MoNbSe4 (molybdenum niobium selenide) [P-6m2, No. 187], at 2 GPa | PBE+rVV10L | DOS within ~0.2 eV of E_F 0.451 states/eV per atom
wurtzite mercury telluride | LDA | atomic volume 33.6 A^3/atom [lab value: HgTe (F-43m): volume = 33.70 Å³/atom (diffraction)]